First-principles data

formula, symmetry, case, experiment, method, remark, result
tetragonal ScZr2Ga2, P4/mbm, (001) slab, -, DFT-r2SCAN, -, surface energy 1.9 J/m2
tetragonal strontium peroxide, I4/mmm, interstitial helium (He_i), -, DFT-r2SCAN, -, change of the cell's net moment with one He atom added 0.00 μB
tetragonal Ti6Ga2C, P4/mmm, -, -, DFT-r2SCAN, -, density 5.34 g/cm³; energy above competing phases 36 meV/atom; cohesive energy 5.14 eV/atom; states at Fermi level 0.70 per eV per atom
TiO2-II, Pbcn, -, -, G₀W₀@r2SCAN, -, "calculated excess of the least direct gap over the band gap by G0W0, before the exciton 0.09 eV"
rhombohedral Zr2ZnAl3, R-3m, (10-14) slab, -, DFT-r2SCAN, -, surface energy 1.9 J/m2
tetragonal strontium titanate, -, "neutral vacant oxygen site (Va_O), O-rich chemical potentials", -, DFT-r2SCAN, -, formation energy 5.0 eV
trigonal ordered ZnTe0.8Se0.2, P3m1, germanium-for-tellurium substitution (Ge_Te), -, "the study of a defect (r2SCAN+rVV10, against HSE06's band edges)", -, "defect's formation energy in mid-gap, under the growth that favours it 1.77 eV"
orthorhombic Sr3PdSb2, Pnma, -, -, DFT-r2SCAN, -, shear modulus 23 GPa; Young's modulus 58 GPa
tetragonal dizirconium silicide, I4/mcm, interstitial chlorine (Cl_i), -, DFT-r2SCAN, -, binding energy of one added Cl atom -1.28 eV; volume that one added Cl atom takes up 20.1 Å³; change of the cell's net moment with one Cl atom added 0.00 μB
hexagonal Hf2SnP, P6_3/mmc, -, -, DFT-r2SCAN, -, net magnetic moment 0.0 μB/atom
orthorhombic PbIn2S4, Pnma, -, -, DFT-r2SCAN, -, formation energy -0.7 eV/atom
orthorhombic In24NbV7O56, Fmm2, -, -, DFT-r2SCAN, -, volume 12 Å³/atom
tetragonal tricalcium silicate, I4/mcm, -, -, DFT-r2SCAN, -, electronic permittivity by r2SCAN 3.34
cubic lead titanate, -, -, -, DFT-r2SCAN, -, holes' distance to the next band at their edge 1.13 eV
orthorhombic MgHg2S3, Imm2, interstitial sodium (Na_i), -, "the study of a defect (r2SCAN+rVV10, against HSE06's band edges)", -, "defect's formation energy in mid-gap, under the growth that favours it 0.30 eV; interstitial's formation energy in mid-gap, from its element -1.53 eV"
tetragonal KAgSn, I4/mmm, -, -, r2SCAN+rVV10, -, formation energy -0.2 eV/atom
rhombohedral BaSb2B2O7, R32, -, -, DFT-HSE06, -, calculated band gap 3.6 eV
low-temperature tetragonal La2NiO4, -, (112) slab, -, r2SCAN+U, -, surface energy 1.1 J/m2
Si2Te3, P-31m, -, -, r2SCAN+rVV10, -, volume 28 Å³/atom
ZrMo7S16, Cm, -, -, r2SCAN+D4, -, density 4.78 g/cm³; energy above competing phases 66 meV/atom
BaCu, P63/mmc, (0001) surface, BaCu (P63/mmc): work function = 2.5 eV, r2SCAN+rVV10, -, work function 2.6 eV
CoSb2-type iridium pernitride, -, interstitial fluorine (F_i), -, DFT-r2SCAN, may include the filling of a band, binding energy of one added F atom -3.88 eV
triclinic Zn8RuTa7O28, P1, -, -, DFT-r2SCAN, -, shear modulus 56 GPa; Young's modulus 146 GPa
tetragonal Cd4TeSe2S, I-42m, -, -, r2SCAN+rVV10, -, bulk modulus 53 GPa
orthorhombic lutetium orthovanadate, Cmcm, (011) slab, -, DFT-r2SCAN, -, surface energy 0.9 J/m2
hexagonal Zr2Co3Ga, P6_3/mmc, As at infinite dilution, -, DFT-r2SCAN, -, heat of solution of As -1.45 eV; heat of solution of As at saturation 0.76 eV; change of volume by one atom of As -0.3 Å³
tetragonal bismuth arsenate, I4_1/amd, -, -, DFT-r2SCAN, -, depth of the self-trapped hole's level 1.06 eV; hole self-trapping energy 0.155 eV
rhombohedral thallium monosulfide, R-3m, -, -, DFT-r2SCAN, -, net magnetic moment 0.0 μB/atom
tetragonal SmZn12, I4/mmm, (101) slab, -, DFT-r2SCAN, "on the first side of (101), next to Sm and Zn", barrier to splitting adsorbed H2 in r2SCAN 0.70 eV; barrier to splitting gaseous H2 in r2SCAN 0.472 eV; energy of H2's fragments side by side in r2SCAN -0.08 eV; transition-state energy for splitting H2 in r2SCAN 0.47 eV
WGeAs, C2/m, -, -, DFT-r2SCAN, -, bulk modulus 160 GPa
orthorhombic ordered AlAs0.25P0.75, Amm2, (113) slab, -, r2SCAN+rVV10, may be polar, surface energy 1.4 J/m2
orthorhombic Fe3Pt4Ga, Pmmm, (001) slab, -, DFT-r2SCAN, -, surface energy 1.8 J/m2